| crystal | symmetry | case | experiment | theory | remark | result |
|---|---|---|---|---|---|---|
| CaF2-type PtAl₂ | - | - | - | DFT-PBEsol | - | elastic stiffness constant C44 46.94 GPa; Poisson's ratio (Voigt–Reuss–Hill average) 0.364; aggregate compressional wave velocity V_P 4.917 km s⁻¹; transverse elastic wave velocity in the polycrystal 2.270 km s⁻¹; Debye temperature from elastic constants 295.9 K |
| sinoite (Si₂N₂O) | - | - | - | LAK | - | harmonic mean of the directional hole effective masses 2.361 m₀ |
| InScPt₂Ga₂ | #164 | - | - | DFT-PBEsol | - | density of states within about 0.2 eV of the Fermi energy 0.449 states/eV per atom |
| HfTiV₂Ge₂ | #107 | - | - | DFT-PBEsol | - | density of states within about 0.4 eV of the Fermi energy 0.621 states/eV per atom |
| SiGe₃N₄O₂ | #1 | (001)-plane biaxial strain: +3% | - | r2SCAN+rVV10 | - | theoretical E_g^dir 3.408 eV |
| Co₄Cu₅Ni | #10 | - | - | PBEsol+DMFT | - | max. long-lived d moment (PM state) 1.192 μB; max. instantaneous d moment 1.685 μB; QP mass enhancement 3.285 |
| Pb₄Mg₂Se₅Te | #164 | - | - | DFT-PBEsol | - | lowest Γ-point phonon frequency excluding acoustic modes (imaginary reported as negative) 30.98 cm-1 |
| Sn₆NO | #148 | - | - | vdW-DF-cx | doubtful: it includes the strain energy of another functional's geometry | ΔE_f -0.04 eV per atom |
| NbRu₂Mg | #225 | - | - | DFT (LDA) | - | cell volume per atom 14.5 A^3/atom |
| Fe₃Pt | #123 | - | - | PBEsol+DMFT | - | max. long-lived d moment (PM state) 2.319 μB; max. instantaneous d moment 2.639 μB |
| Rh2RuAl4 | R3m | +2% biaxial strain in the (0001) plane | - | DFT-HSE06 | - | cell volume per atom 14.8 A^3/atom |
| MgNi2Al | Fm-3m | - | - | MACE-MPA-0 (machine-learned potential) | - | Debye temperature from elastic constants 456.6 K |
| C5H5FBrN | P21/m | at 3 GPa | - | HSE06+D3 | - | theoretical E_g^dir 3.480 eV; harmonic mean of the directional hole effective masses 1.683 m₀ |
| LaPt₄Si | #65 | at the lattice parameters of LaNi₄Si | - | DFT (LDA) | - | density of states within about 0.2 eV of the Fermi energy 0.414 states/eV per atom |
| InGa₄P₂As₃ | #44 | (001)-plane biaxial strain: -4.5% | - | DFT-HSE06 | - | distance from Ga to its farthest first-shell neighbor 2.415 Å; ε_zz (z normal to the (001) plane) 3.764 % |
| Ba2N6BrF | Pm | - | - | PET-MAD-S 1.6 (machine-learned potential) | - | cell volume per atom 19.4 A^3/atom |
| CdSnO₂ | #25 | at 8 gigapascals | - | HISS | doubtful | harmonic mean of the directional hole effective masses 0.500 m₀ |
| Ba₂CuO₂Cl₂ | #139 | - | - | PBEsol+DMFT | - | max. long-lived d moment (PM state) 0.827 μB; max. instantaneous d moment 0.928 μB |
| Fe₂B | #140 | at 1.5 gigapascals | Fe2B (tetragonal CuAl2-type, I4/mcm) at ambient pressure: ordered moment = 1.9 μB (for Fe) | DFT (LDA) | - | density of states within about 0.2 eV of the Fermi energy 0.884 states/eV per atom; spin polarisation near the Fermi level -5.34 %; maximum atom-resolved spin moment 1.555 μB |
| Cs₂AuH₅ | #107 | (001)-plane biaxial strain: -3% | - | HSE03 | - | theoretical bandgap energy 2.05 eV |
| Nb₂WVS₈ | #25 | - | - | r2SCAN-L | doubtful: it includes the strain energy of another functional's geometry | ΔE_f -1.08 eV per atom |
| CaAu₄Bi₂ | #166 | - | - | DFT-r2SCAN | - | density ρ 12.07 g/cm^3; average nearest-neighbour interatomic distance 2.916 Å; cell length a 4.872 Å; c 25.01 Å; mean Bi-site bond distance (CN = 4) 2.904 Å |
| Ba₂NbIrO₆ | #225 | - | - | DFT-HSE06 | doubtful | effective mass of electrons 0.38 m₀ |
| HfFeRhAl | F-43m | - | - | DFT-r2SCAN | - | Poisson's ratio (Voigt–Reuss–Hill average) 0.249; aggregate compressional wave velocity V_P 5.879 km s⁻¹; transverse elastic wave velocity in the polycrystal 3.400 km s⁻¹; Debye temperature from elastic constants 463.1 K |